compound	space group	case	functional	remark	result	measured
Tl4CdI6	P4/mnc	-	MS2	-	formation energy -0.58 eV atom⁻¹	-
cubic rubidium tetrahydroborate	F-43m	-	vdW-DF3-opt2	-	bulk modulus B 16 GPa	RbBH4 (Fm-3m): bulk modulus = 14.5 GPa
trinickel silicide	Pm-3m	-	r2SCAN+D3	-	cell volume per atom 10.2 Å³/atom	-
BiCdO2Cl	P21/m	on the r2SCAN+rVV10 structure	QSGW	-	calculated direct band gap 5.65 eV	-
C14 ScFe2	P63/mmc	-	DFT-PBE	-	cell volume per atom 14.0 Å³/atom	ScFe2 (Fd-3m): volume = 14.53 Å³/atom (diffraction)
C15 TaV2	-	-	r2SCAN+rVV10, corrected for spin-orbit coupling	-	formation energy -0.13 eV atom⁻¹	-
LiTi2O4 spinel	-	-	r2SCAN+D3	-	magnetization M 0.08 Bohr magnetons per atom	-
Ni3(BO3)2	Pnnm	on the r2SCAN+U structure	r2SCAN+U with independent particles and HSE06's gap, where absorption reaches 1 per μm	by direct transitions alone, 0.12 eV above the indirect gap	calculated optical band gap 5.02 eV	-